Computed values

When AlCo2Ni3TaTi (Pmm2, no. 25) is calculated with EAM (force field), the cell volume per atom is 13.0 Å3/atom. When Al3Ti2 (Fmmm, no. 69) is calculated with r2SCAN, the D(E) averaged from about 0.4 eV below to about 0.4 eV above EF is 0.646 states/eV per atom. We ran HSE06 on La6Au3CdCu11Sn9 (C222) and found that its D(E) averaged from about 0.4 eV below to about 0.4 eV above EF is 0.344 states/eV per atom. When the RhSb2Ti5(101) surface (I4/mcm, no. 140) (film 6.9 angstroms in thickness) is calculated with r2SCAN, the D(E) averaged from about 0.2 eV below to about 0.2 eV above EF is 1.238 states/eV per atom. When the ordered Ti2In0.5Ga0.5(100) surface (C2/m, no. 12) (film 13.5 angstroms in thickness) is calculated with HSE06, the E_vac − EF is 3.59 eV. When the In2Ni4Sr(101) surface (I4/mcm, no. 140) (film 8.3 angstroms in thickness) is calculated with SevenNet-0 (machine-learned potential), the E_surf is 1.01 J m-2. We ran PBEsol on Vac_As^{0} (5-fold site) in As3GeHf2 (P-4m2, no. 115) (24-atom supercell) and found that its D(E) averaged from about 0.4 eV below to about 0.4 eV above EF is 0.326 states/eV per atom. When H_O in KO2Tl (R-3m, no. 166) (site fraction 1/26) is calculated with r2SCAN+D3(BJ)-ATM, the theoretical max. energy gap near EF is 1.550 eV and the theoretical occupied-unoccupied gap is 0.000 eV. We ran HISS on AlGaRhRuTa2 (Amm2, no. 38) and found that its cell volume per atom is 14.9 Å3/atom. When an isolated sheet of Br2PtSe2 is calculated with GW (G₀W₀@r2SCAN), the theoretical max. energy gap near EF is 1.907 eV and the theoretical occupied-unoccupied gap is 1.907 eV. When Ag substituting for Pd in MgScPd4Ga2 (P4/mmm) (1 in 16) is calculated with PBEsol, the ΔE_sub is 1.14 eV. We ran HSE06 on AlIn3N3P (P3m1, no. 156) and found that its D(E) averaged from about 0.4 eV below to about 0.4 eV above EF is 0.059 states/eV per atom. When Sn substituting for Ga in CoGaB2O6 (R-3) (1 in 4) is calculated with r2SCAN (remark: doubtful: the cells may be in different spin or electronic states, so their differences needn't come from the stated change), the total spin magnetic moment of the cell is 15 μ_B and the maximum spin magnetic moment on a single atom is 3.037 μ_B. We ran PET-MAD-S 1.6+D3(BJ) (machine-learned potential) on PtS4Sn (P2/m, no. 10) and found that its alloy formation enthalpy from the P-3m1 parent compounds SnS2 and PtS2 is 1.512 meV per atom. When Zr_Ni^{0} in GaNi4Zr (F-43m, no. 216) (24-atom supercell) is calculated with r2SCAN, the D(E) averaged from about 0.4 eV below to about 0.4 eV above EF is 0.675 states/eV per atom. We ran WC on Ga substituting for In (next to 4 As) in In5AlP4As2 (P-4m2) (1 in 20) and found that its theoretical max. energy gap near EF is 0.535 eV and its theoretical occupied-unoccupied gap is 0.535 eV. We ran r2SCAN on Cl substituting for O (next to 4 Ba and 2 La) in Ba3LaO4 (P-1) (1 in 16) and found that its cell length a is 3.854 angstrom, its cell length b is 6.716 angstrom, its c-axis length is 6.738 angstrom, its doped-site bond distance d_avg, averaged over the 6 nearest neighbours is 2.951 angstrom and its lattice volume change on a per-atom basis is 2.950 %. When ordered AlAs0.4Sb0.6 (Cm, no. 8) is calculated with r2SCAN, the cell volume per atom is 26.7 Å3/atom. Experimentally, BaBiFMg (P4/nmm) has a = 4.636, c = 9.86 Å (LaOAgS-type (1111) tetragonal, 293 K, powder XRD). We ran r2SCAN on BaBiFMg (P4/nmm, no. 129) and found that its cell length a is 4.677 angstrom and its c-axis length is 9.845 angstrom. When Fe_Pd in NiPd2Te4 (C2/m, no. 12) (site fraction 1/8) is calculated with PBEsol, the D(E) averaged from about 0.4 eV below to about 0.4 eV above EF is 0.608 states/eV per atom. We ran PET-OMat-S (machine-learned potential) on Ge_Ir^{0} (site 2 of 3) in FeGe3Ir4La2 (P-4m2, no. 115) (vs. pure elements, 30 atoms/cell) (remark: not the ground state) and found that its defect formation enthalpy ΔHf is 1.45 eV. We ran PBEsol on AsCdSbSi (I212121, no. 24) and found that its modulus of rigidity (Hill average) is 26.62 GPa, its Young's modulus E in the Hill approximation is 69.22 GPa, its max. Γ phonon freq. (computed cell) is 355.1 cm-1, its alloy formation enthalpy from the I-42d parent compounds CdSiAs2 and CdSiSb2 is 23.89 meV per atom, its Poisson's ratio (Hill) is 0.300 and its longitudinal wave speed cL in a polycrystal is 4.219 km s⁻¹. When Pt3SSe7Sn (P3m1, no. 156) is calculated with LDA, the D(E) averaged from about 0.4 eV below to about 0.4 eV above EF is 0.190 states/eV per atom. We ran HSE06 on Sc2Pt2Ga3Al (Cm) and found that its D(E) averaged from about 0.4 eV below to about 0.4 eV above EF is 0.301 states/eV per atom.